Computed values

PBEsol gives the (110) surface of Li2ClF (P4/mmm) (7.1 Å film) an ionization energy of 7.33 eV. Measurements on CdTe (F-43m) find an ionisation energy of 5.78 eV. WC gives the (101̄0) hexagonal CdTe surface (4.0 Å thick layer) an ionization energy of 5.30 eV. LDA predicts that an atomically thin sheet of BiSb₃Se₂Te₄ has an ionization energy of 5.08 eV. PBE predicts that the (010) surface of SnGeO4 (P21/c) (7.0 Å film) has an ionization energy of 8.03 eV. Experiment gives TiO2 (P42/mnm) an ionisation energy of 7.57 eV (single crystal, (001) face, UPS work function plus XPS valence-band edge). r2SCAN gives the (001) TiO₂ surface (Pnma) (9.0 Å thick layer) an ionization energy of 6.91 eV. PBEsol gives the (010) surface of Ge2SeTe (Cm) (10.1 Å film) an ionization energy of 4.73 eV. PBEsol predicts that the (11-20) surface of AgAlO2 (P63/mmc) (4.3 Å film) has an ionization energy of 5.29 eV. HSE06@PBE predicts that a neutral vacant Te site (Va_Te) (site 2 of 3) in a sheet of Sb₄SeTe₅ (20-atom supercell) (remark: doubtful) has an ionization energy of 4.72 eV. r2SCAN gives the (112̄0) ScAlO₃ surface (R3c) (10.1 Å thick layer) an ionization energy of 6.92 eV. r2SCAN+D3(BJ) predicts that an atomically thin sheet of LaYO₂I₂ (Imma) (1L) has an ionization energy of 6.68 eV. When SiO2 (amorphous) is measured, the ionisation energy is 9.4 eV. LDA predicts that the (100) face of stishovite (SiO₂) (P4₂/mnm) (8.5 Å thick layer) has an ionization energy of 9.13 eV. HSE06@PBE predicts that the (100) surface of Ge2Si3 (C2/m) (17.1 Å film, hydrogen-capped) has an ionization energy of 4.88 eV. HSE06@PBE predicts that an atomically thin sheet of In₂SeS (Pm) (1L) has an ionization energy of 6.60 eV. PBE predicts that the (010) Ga₂AlP₂As surface (Cm) (7.8 Å thick layer) has an ionization energy of 5.37 eV. PBE gives the (100) cotunnite-type CaH₂ surface (Pnma) (14.8 Å thick layer) an ionization energy of 5.35 eV. HSE06 gives a sheet of SnSSe (Cm) (1 layer) (remark: doubtful) an ionization energy of 6.63 eV.